## orthorhombic Ba12P2Sr3Te13 in No. 42, near pair
HSE06 hybrid DFT results
remark: doubtful: the cell isn't fully relaxed
theoretical widest gap near the Fermi level: 0.770 eV
theoretical gap between filled and empty levels: 0.399 eV
net spin moment of the cell: 2 μB
largest spin moment on one atom: 0.707 μB
interaction energy of the pair (negative for attraction): -0.516 eV

## rhombohedral Co3CuMg2O8 in No. 160, Rh substituting for Co, 1/6 substitution
HSE06 hybrid DFT results
theoretical widest gap near the Fermi level: 1.547 eV
theoretical gap between filled and empty levels: 0.369 eV
net spin moment of the cell: 4 μB
largest spin moment on one atom: 0.806 μB

## Zn2SnSiN4 in I-4, neutral Zn-on-Si antisite, 40-atom cell
HSE06 hybrid DFT results
theoretical widest gap near the Fermi level: 1.997 eV
theoretical gap between filled and empty levels: 0.000 eV

## monoclinic AlGa3Mg2O8 in No. 12
DFT (PBEsol) results
theoretical widest gap near the Fermi level: 2.965 eV
theoretical gap between filled and empty levels: 2.965 eV

## CaSO4 in I41/a, Sr substituting for Ca, 1 in 8
r²SCAN+D3(BJ) results
theoretical widest gap near the Fermi level: 6.887 eV
theoretical gap between filled and empty levels: 6.887 eV

## InAl2As3 in Pmn21
HSE06 hybrid DFT results
theoretical widest gap near the Fermi level: 1.672 eV
theoretical gap between filled and empty levels: 1.672 eV

## trigonal CaCl6RbV in No. 149, neutral Ca self-interstitial, 27-atom simulation cell
HSE06 hybrid DFT results
remark: doubtful: the run may have ended in a false, metastable or unconverged electronic or spin state
theoretical widest gap near the Fermi level: 3.045 eV
theoretical gap between filled and empty levels: 3.045 eV
largest spin moment on one atom: 2.254 μB

## S2Zr, vanadium substituting for Zr in a sheet, V doping level: 25%
HSE06 hybrid DFT results
theoretical widest gap near the Fermi level: 0.735 eV
net spin moment of the cell: 1 μB
largest spin moment on one atom: 1.411 μB

## ilmenite-type O3TiZn in No. 148, Mo substituting for Ti, 1/8 substitution
TPSSh results
theoretical widest gap near the Fermi level: 2.340 eV
theoretical gap between filled and empty levels: 0.887 eV
net spin moment of the cell: 2 μB
largest spin moment on one atom: 1.525 μB
lab value: undoped O3TiZn (R-3): band gap 3.1 eV

## ordered InSe0.75S0.25, neutral Se vacancy (site 3 of 6) in a sheet, 32-atom simulation cell
r2SCAN meta-GGA results
theoretical widest gap near the Fermi level: 0.890 eV
theoretical gap between filled and empty levels: 0.890 eV

## monoclinic Cd2S2TeZn in No. 8, neutral Zn antisite on the Te site, 36-atom simulation cell
HSE06 hybrid DFT results
theoretical widest gap near the Fermi level: 1.179 eV
theoretical gap between filled and empty levels: 1.179 eV

## tetragonal O3PbTi, Ir substituting for Pb, 1/8 substitution
HSE06 hybrid DFT results
remark: doubtful
theoretical widest gap near the Fermi level: 1.738 eV

## monoclinic AsCsZn in No. 12
DFT (PBEsol) results
theoretical widest gap near the Fermi level: 1.013 eV
theoretical gap between filled and empty levels: 1.013 eV

## CdZn5S5Se in R3, neutral Zn-on-Cd antisite, 48-atom cell
DFT (PBEsol) results
theoretical widest gap near the Fermi level: 1.773 eV
theoretical gap between filled and empty levels: 1.773 eV

## monoclinic AgCNO in No. 11, B substituting for N, 1/12 substitution
HSE06+D3(BJ) results
theoretical widest gap near the Fermi level: 2.656 eV
theoretical gap between filled and empty levels: 1.233 eV

## tetragonal Cd4SSe2Te in No. 121, I substituting for Se, 1/8 substitution
rMS-RPBEl results
theoretical widest gap near the Fermi level: 0.910 eV
theoretical gap between filled and empty levels: 0.000 eV

## orthorhombic CdNaO4V in No. 63, S substituting for O (2-fold site), 1/16 substitution
HSE06 hybrid DFT results
theoretical widest gap near the Fermi level: 4.146 eV
theoretical gap between filled and empty levels: 4.146 eV

## CdI2, Hg substituting for Cd in a sheet, 1 in 16
HSE06 hybrid DFT results
theoretical widest gap near the Fermi level: 2.863 eV
theoretical gap between filled and empty levels: 2.863 eV

## tetragonal BaO8SrW2 in No. 119, neutral O vacancy (site 1 of 2), 36-atom simulation cell
DD-RSH-CAM+SOC results
theoretical widest gap near the Fermi level: 5.112 eV
theoretical gap between filled and empty levels: 5.112 eV

## tetragonal O5SiSr3 in No. 130
DD-RSH-CAM results
theoretical widest gap near the Fermi level: 7.377 eV
theoretical gap between filled and empty levels: 7.377 eV

## monoclinic Ag2CdSSe3Si in No. 8
HSE06 hybrid DFT results
theoretical widest gap near the Fermi level: 1.498 eV
theoretical gap between filled and empty levels: 1.498 eV

## monoclinic H2O5SZn in No. 15
DFT (PBEsol) results
theoretical widest gap near the Fermi level: 4.567 eV
theoretical gap between filled and empty levels: 4.567 eV

## monoclinic CdRb4Sn2Zn in No. 12
optB88-vdW results
theoretical widest gap near the Fermi level: 0.329 eV
theoretical gap between filled and empty levels: 0.329 eV

## minium (O4Pb3), Fe substituting for Pb (3-fold site), 1/12 substitution
HSE06 hybrid DFT results
remark: doubtful
theoretical widest gap near the Fermi level: 1.512 eV
lab value: undoped O4Pb3 (red lead, P42/mbc): band gap 2.25 eV

## monoclinic Ag2In2Se6Si in No. 9, neutral Se vacancy (site 4 of 6), 44-atom simulation cell
r2SCAN meta-GGA results
theoretical widest gap near the Fermi level: 1.069 eV
theoretical gap between filled and empty levels: 1.069 eV
lab value: undoped Ag2In2Se6Si (Cc): optical gap 1.68 eV (single crystal, 300 K)

## ZrGeO4 in C2/c, Mn substituting for Zr, 1 in 4
GW (G0W0@r²SCAN) results
theoretical widest gap near the Fermi level: 2.667 eV
theoretical gap between filled and empty levels: 2.667 eV

## rhombohedral MgNi4O8 in No. 166
r2SCAN meta-GGA results
remark: not the ground state
theoretical widest gap near the Fermi level: 0.277 eV
theoretical gap between filled and empty levels: 0.277 eV

## HfTi2GeO8 in Pm, neutral O vacancy (site 7 of 8), 24-atom cell
r2SCAN meta-GGA results
theoretical widest gap near the Fermi level: 2.850 eV
theoretical gap between filled and empty levels: 0.706 eV

## geikielite (MgO3Ti), Fe substituting for Mg, 1/8 substitution
HSE06 hybrid DFT results
remark: doubtful
theoretical widest gap near the Fermi level: 2.404 eV
lab value: undoped MgO3Ti (geikielite, R-3): band gap 3.7 eV

## layered perovskite O4Sr2Ti, Na substituting for Ti, 1/5 substitution
HSE12s results
theoretical widest gap near the Fermi level: 2.447 eV
theoretical gap between filled and empty levels: 0.000 eV
net spin moment of the cell: 3 μB
largest spin moment on one atom: 0.889 μB
lab value: undoped O4Sr2Ti (I4/mmm): band gap 3.25 eV (powder, photoelectrochemical photocurrent spectrum)

## cubic At6Fr2Th in No. 225
SCAN+rVV10 results
theoretical widest gap near the Fermi level: 3.080 eV
theoretical gap between filled and empty levels: 3.080 eV

## rhombohedral Ag2Br6NaSb in No. 146, neutral Na antisite on the Ag site (site 2 of 2), 30-atom simulation cell
DD-RSH-CAM results
theoretical widest gap near the Fermi level: 4.265 eV
theoretical gap between filled and empty levels: 4.265 eV